According to DFT (r2SCAN), Y3IrAg2In3 (space group P-62m) (remark: metallic, and in good metals electrons carry most of the heat) has a bulk-to-shear modulus ratio of 2.51, a speed of sound (longitudinal) of 3.98 km s⁻¹, a transverse elastic wave velocity vt of 2.03 km s⁻¹, a Debye-averaged speed of sound of 2.28 km s⁻¹, a Debye temperature of 240 K and a κph,min of 0.56 W m⁻¹ K⁻¹.

According to DFT (r2SCAN), CoFe3Pt4 (space group Pmma) has a distance between the nearest iron and platinum atoms of 2.61 Å and a distance between the nearest cobalt and platinum atoms of 2.66 Å.

According to DFT (r2SCAN), LaMgCu2Ga2 (space group P-3m1) has a volume-specific absorption cross-section σ_abs/V of a small sphere in H₂O (400–700 nm) of 19 μm²/μm³ and a volume-specific absorption cross-section σ_abs/V of a small sphere in H₂O (700–1350 nm) of 6.0 μm²/μm³.

According to DFT (r2SCAN), F2O4Rb5Sb (space group Amm2) has a volume of 23 A^3/atom.

According to r²SCAN+rVV10, Bi4Hf3Ti (space group Pmmn) has a computed band gap Eg of 0.0 eV.

According to DFT (r2SCAN), Bi4Cl2I2O16Te2 (space group Cc) has a m*_DOS (electrons) of 3.7 m₀, a NC (300 K) of 1.8e+20 per cm³, an energy separation between the two lowest conduction bands of 0.00 eV, a hole mass of 6.5 m₀, a hole density-of-states effective mass of 7.9 m₀ and a valence band effective density of states Nv at 300 K of 5.6e+20 per cm³.

According to r²SCAN+U, AgO12Pu4 (space group P-1) has a volume of 16 A^3/atom.

At the DFT (r2SCAN) level, Ca2NpIr3 (space group R-3m) shows a calcium 3d density of states at the Fermi energy per eV per calcium atom of 0.24, a neptunium 6d density of states at the Fermi energy per eV per neptunium atom of 0.65, a neptunium 5f density of states at the Fermi energy per eV per neptunium atom of 1.38 and an iridium 5d density of states at the Fermi energy per eV per iridium atom of 0.42.

At the DFT (r2SCAN) level, Cl18InTa6 (space group R-3) shows an electron occupation of the 5s subshell per indium atom of 0.8, a barycentre of the filled part of the In 5s band referenced to the valence band edge Ev of -8.46 eV, an electron occupation of the 5p subshell per indium atom of 1.3, an electron occupation of the 5d subshell per tantalum atom of 3.5, a barycentre of the filled part of the Ta 5d band referenced to the valence band edge Ev of -3.42 eV and an electron occupation of the 3p subshell per chlorine atom of 5.3.

According to DFT (r2SCAN), Mo5Nb4W (space group P4/mmm) has a N(EF) of 0.55 per eV per atom.

According to DFT (r2SCAN), IrPt7 (space group Fm-3m) has an electron occupation of the 5d subshell per iridium atom of 7.9, a normalized first moment of the occupied Ir 5d projected density of states about EF of -3.06 eV, an electron occupation of the 5d subshell per platinum atom of 8.9 and a normalized first moment of the occupied Pt 5d projected density of states about EF of -3.58 eV.

At the DFT (r2SCAN) level, KF (space group Pm-3m) shows a r2SCAN-calculated gap in the absence of spin-orbit effects of 7.72 eV. Experimentally, KF (Fm-3m) has a band gap of 10.8 eV.

At the r²SCAN+rVV10 level, C13H15FO2 (space group P-1) shows a mean Bader atomic volume of carbon of 8.6 Å^3, a mean Bader atomic volume of hydrogen of 6.7 Å^3, a mean Bader atomic volume of oxygen of 14.4 Å^3 and a mean Bader atomic volume of fluorine of 16.4 Å^3.

At the DFT (r2SCAN) level, MgPd2Sn2 (space group Pmmn) shows a R at λ = 450 nm of 51 %, a R at λ = 550 nm of 64 %, a R at λ = 633 nm of 65 % and a R at λ = 650 nm of 65 %.

At the DFT (r2SCAN) level, K3Ir(CN)6 (space group Pbcn) shows a SOC-corrected cohesive energy of 5.52 eV/atom.

According to DFT (r2SCAN), GaMoNbTi (space group P4mm) has an electric field gradient Vzz at Ti of -1.02 ×10²¹ V/m², an EFG asymmetry parameter η at the Ti site of 0.00, a magnitude of the Ti quadrupole coupling constant of 6.07 MHz, a highest nuclear quadrupole resonance frequency of titanium of 1.30 MHz, an electric field gradient Vzz at Nb of -1.41 ×10²¹ V/m² and an EFG asymmetry parameter η at the Nb site of 0.00.